Simulation summary

MgAu2O4 [C2/c, monoclinic] (temperature: 300) was studied in DFT-r2SCAN, where its relative weight of four-phonon processes in the scattering of heat-conducting phonons at 300 K (r2SCAN Boltzmann transport) equals 10 % and its Λ at κ_cum/κ_L = 0.5 (r2SCAN phonon BTE, 300 K) equals 37.2 nm.

Within r2SCAN+U, YCoO3 [Pnma] is found to have a r2SCAN+U BTE mean phonon thermal conductivity at 300 K neglecting phonon-isotope scattering of 10.87 W/m-K.

Within DFT-r2SCAN, Sc8B2C3 [R-3m, rhombohedral] is found to have a ρ of 3.23 g cm⁻³, an energy relative to competing phases of 34 meV per atom, a cohesive energy of 5.76 eV atom⁻¹ and a DOS at the Fermi level of 0.53 per eV per atom.

HfGeTe4 [Pmn21, orthorhombic] (gap: own, wavelength: 589, thickness: 500) was studied in DFT-r2SCAN, where its calculated energy of the absorption threshold above the fundamental gap equals 0.18 eV, its calculated Kane parameter E_p for the transition across the lowest direct bandgap equals 0.62 eV, its optical constant n at 589 nm equals 3.75 and its birefringence at 589 nm equals 0.808.

Rb2Cd2TeO6 [C2/m, monoclinic] was studied in DFT-r2SCAN, where its mean atomic volume equals 17 Å3/atom.

Within r2SCAN+rVV10, La3Sn [Pm-3n, cubic] is found to have a mean atomic volume of 33 Å3/atom. In experiments on La3Sn (Pm-3m), the volume is 33.65 Å³/atom (diffraction).

SnWO4 [C2/c, monoclinic] was studied in r2SCAN+rVV10 with independent particles and HSE06's gap, where absorption reaches 1 per μm (remark: by direct transitions alone, 0.12 eV above the indirect gap), where its threshold energy hν for an absorption coefficient of 1 per micron equals 3.24 eV.

W2Se3S [P-6m2] was studied in r2SCAN+D4, where its electron density-of-states effective mass equals 2.78 m0, its minimum interband spacing to the next-higher band over near-edge electron states equals 0.00 eV, its lightest principal electron mass equals 0.56 m0, its largest principal value of the conduction-band effective mass tensor equals 20.09 m0, its energy of the next band above the CBM at the same k-point, relative to the CBM equals 0.39 eV and its DOS effective mass m_d* for holes equals 1.30 m0.

Within r2SCAN+D4, Cu2ZrCl6 [P-3, trigonal] is found to have a mean atomic volume of 23 Å3/atom.

Within r2SCAN+rVV10, averaged at 300 K, cubic CsSnCl3 [Pm-3m, cubic] is found to have a mean hole effective mass m_h* of 0.09 m0.

ZrAs2 [P4/nmm, tetragonal] was studied in DFT-r2SCAN, where its electron-phonon resistivity at 300 K equals 25 uOhm cm.

LiPt [P63/mmc] was studied in DFT-r2SCAN, where its ρ equals 12.35 g cm⁻³, its cohesive energy equals 4.27 eV atom⁻¹ and its DOS at the Fermi level equals 0.28 per eV per atom.

Within DFT-r2SCAN, AlCr3N4 [Pm-3m, cubic] is found to have a mean atomic volume of 9 Å3/atom.

Within r2SCAN+rVV10, Pb2(CO3)I2 [P4/mbm, tetragonal] is found to have a ρ of 6.91 g cm⁻³, an energy relative to competing phases of 6 meV per atom and a cohesive energy of 4.40 eV atom⁻¹.

Within r2SCAN, for the best-conducting or the mean polarisation, KLi5Sn2 [R-3m] is found to have a lowest plasmon energy ħω_p (highest-conductivity or averaged polarization) of 1.80 eV.

Within DFT-r2SCAN, A15 Ta3Si [Pm-3n] is found to have a heat of formation of -0.3 eV atom⁻¹. In the lab, Ta3Si (P42/n) shows a formation enthalpy of -37 kcal/mol (298 K).

Within DFT-PBEsol, SiSb [P4/nmm, tetragonal] (wavelength: 633, thickness: 10) is found to have a CIE 1976 a,b chroma of 7, a solar absorptance α_s (flat surface) of 19 %, a T_vis (10 nm film) of 8 % and a hyperbolic bandwidth of 0.00 eV.

LiCaHg [Pnma] was studied in DFT-r2SCAN, where its mean atomic volume equals 25 Å3/atom.

Within r2SCAN+rVV10, Ge3Ir2Se3 [R-3, rhombohedral] is found to have a calculated E_gap of 0.3 eV.

PbMo2O6 [P4/mmm, tetragonal] was studied in DFT-PBEsol, where its ρ equals 7.02 g cm⁻³ and its DOS at the Fermi level equals 0.27 per eV per atom.

CaSO4 [I222, orthorhombic] (pH: 7) was studied in a Pourbaix diagram (r2SCAN, with tabulated energies of ions and oxides), where its Pourbaix decomposition energy at pH 7 and 1.23 V equals 0.09 eV atom⁻¹, its dissolved plus gaseous atom fraction on an O- and H-free basis (pH = 7, E = 1.23 V) equals 100 % and its Pilling–Bedworth ratio for the O-containing solids formed at pH 7 and 1.23 V equals 0.0.

Within AMSET in r2SCAN with spin-orbit coupling, β-InSe [P63/mmc] is found to have a μ_n at 600 K from AMSET of 214 cm²/(V s) and a Seebeck coefficient calculated with AMSET at 600 K and an electron concentration of 10¹⁹ cm⁻³ of -153 μV/K.

Li8SrPt [Fm-3m, cubic] was studied in DFT-r2SCAN, where its net spin moment equals 0.0 μ_B/atom.

Mg2IrH4 [Imm2] was studied in DFT-r2SCAN, where its heat of formation equals -0.3 eV atom⁻¹.